[DFT-HSE06] LiCaYF6 (P-3, trigonal): calculated Eg (direct) = 10.48 eV
[DFT-r2SCAN] MgZrS2 (P6_3/mmc, hexagonal): mass fraction released as S in the first step = 17.8 %
[DFT-r2SCAN] gamma′-TiNi3, NM calculation: volume = 11.4 Å³/atom [experimental value: TiNi3 (P63/mmc): volume = 11.67 Å³/atom (diffraction)]
[r2SCAN+rVV10] GaOSe (P21): magnetic moment = 0.00 μ_B/atom
[r2SCAN+U] LiAlVF6 (P-31c): enthalpy of formation = -3.42 eV atom⁻¹
[DFT-HSE06] BaMg2As2 (I4/mmm, tetragonal): calculated Eg = 1.09 eV
[DFT-HSE06] Sr2HfSnN4 (R-3m): calculated Eg = 1.93 eV
[optB86b-vdW] vacancy-ordered double perovskite cesium hexachlorostannate(IV): volume = 30.5 Å³/atom [experimental value: volume = 30.77 Å³/atom (diffraction)]
[DFT-r2SCAN] HfCo6BP3 (P-6m2): volume = 10.7 Å³/atom
[r2SCAN+rVV10] TmAgTe2 (P6_3mc, hexagonal) (remark: 4f moments left out): magnetic moment = 0.00 μ_B/atom
[r2SCAN+rVV10] KBaBiSnTe5 (Cmc2_1, orthorhombic): mass density = 5.67 g/cm3, cohesive energy = 3.26 eV atom⁻¹, DOS at the Fermi level = 0.01 per eV per atom
[r2SCAN+rVV10] C-type AlP3O9 (Cc): minimum optical phonon frequency at q = 0 = 62 cm-1, maximum phonon frequency ω_max at Γ (with NAC) = 1358 cm-1